Computed values

Within r2SCAN, TiPd3 (P63/mmc) is found to have a cell volume per atom of 14.8 Å³ per atom. Experimentally, TiPd3 (Pm-3m) has a volume of 13.94 Å³/atom (diffraction). Within r2SCAN, magnesium wolframate (MgWO$_{4}$) (#12) is found to have a cell volume per atom of 12.7 Å³ per atom. Experiment gives MgWO4 (P2/c) a volume of 11.00 Å³/atom (diffraction). Within r²SCAN+U, strontium magnesium molybdenum oxide double perovskite (#14) is found to have a cell volume per atom of 12.3 Å³ per atom. Experimentally, Sr2MgMoO6 (P-1) has a volume of 12.29 Å³/atom (diffraction). NaCl-type zirconium monohydride was studied in r2SCAN, where its cell volume per atom equals 12.1 Å³ per atom. Experiment gives ZrH (P42/mmc) a volume of 13.01 Å³/atom (diffraction). Y3ScS2 (P4mm) was studied in r2SCAN, where its cell volume per atom equals 24.4 Å³ per atom. Within r²SCAN+rVV10, rhombohedral CsGeBr3 (R3m) is found to have a cell volume per atom of 34.7 Å³ per atom. CaGaSi (#187) was studied in r²SCAN+rVV10, where its cell volume per atom equals 21.3 Å³ per atom. Co$_{2}$Ni$_{3}$B$_{4}$ (#71) was studied in r2SCAN, where its cell volume per atom equals 8.3 Å³ per atom. hexagonal lanthanum(III) phosphate was studied in r2SCAN, where its cell volume per atom equals 16.3 Å³ per atom. In the lab, LaPO4 (P21/c) shows a volume of 12.66 Å³/atom (diffraction). CsAc$_{2}$CuSe$_{3}$S (#63) was studied in r2SCAN, where its cell volume per atom equals 32.0 Å³ per atom. α-NaFeO2-type potassium bismuth disulfide was studied in r2SCAN, where its cell volume per atom equals 27.3 Å³ per atom. Experiment gives it a volume of 27.18 Å³/atom (293 K, diffraction). LiBaBr$_{3}$ (#40) was studied in r²SCAN+rVV10, where its cell volume per atom equals 28.8 Å³ per atom. TcAlGe (#107) was studied in r2SCAN, where its cell volume per atom equals 14.1 Å³ per atom. Tl2HgGeSe4 (I-42m) was studied in r²SCAN+rVV10, where its cell volume per atom equals 27.0 Å³ per atom. MgNb$_{2}$O$_{4}$ (#44) was studied in r2SCAN, where its cell volume per atom equals 11.3 Å³ per atom. CeIrSi$_{2}$ (#63) was studied in r2SCAN, where its cell volume per atom equals 18.6 Å³ per atom.